Task: estimate the DFT-PBE result for LaLuV₂O₈ (#119).
Answer: me* 1.18 mₑ

Q: What does SevenNet-0 (machine-learned potential) give for ZrWN (P3m1)?
A: The E_f is -0.65 eV per atom.

Measurements on unstrained Ba0.5Sr0.5TiO3 (alloy, cubic, Pm-3m) find a static permittivity of 1182 (ceramic, 298 K, at 1 kHz, submicron grains).
Task: estimate the DFT-r2SCAN result for BaSrTi₂O₆ (#8) (+4.5% biaxial strain in the (001) plane).
Answer: total (electronic + ionic) dielectric constant 32.5

Q: What does PET-OMat-S (machine-learned potential) give for Ba₂ScTaO₆ (#123)?
A: The V/N is 14.4 Å^3/atom.

Q: What does PET-OMat-S (machine-learned potential) give for In₂AlSb₃ (#21)?
A: The E_f is -0.12 eV per atom.

Experimentally, MnHg (Pm-3m) has a volume of 18.21 Å³/atom (diffraction).
Q: What does MS2 give for CsCl-type MnHg (remark: not the ground state)?
A: The V/N is 17.7 Å^3/atom.

Q: What does DFT-PBEsol give for Pb₂SnTiO₆ (#99) (at 6 GPa)?
A: The volume strain εV is -3.860 %.

Task: estimate the DFT (LDA) result for SnGe₂N₄ (#74) (-1% biaxial strain in the (001) plane).
Answer: me* 0.17 mₑ

In experiments on unstrained AlP (F-43m), the band gap is 2.5 eV.
Task: estimate the HSE06@PBE result for zinc-blende AlP (F-43m) (+1% biaxial strain in the (111) plane).
Answer: computed bandgap 2.25 eV

Task: estimate the rVV10 result for PbSiCSn (#160).
Answer: E_f 0.20 eV per atom

Task: estimate the PBEsol+D3(BJ) result for Ga₄Te₂SeS (#156) (remark: doubtful: the gap is so narrow that the bands may be inverted).
Answer: me* 0.08 mₑ

Task: estimate the DFT-PBEsol result for a sheet of HfSe2.
Answer: IP 5.46 eV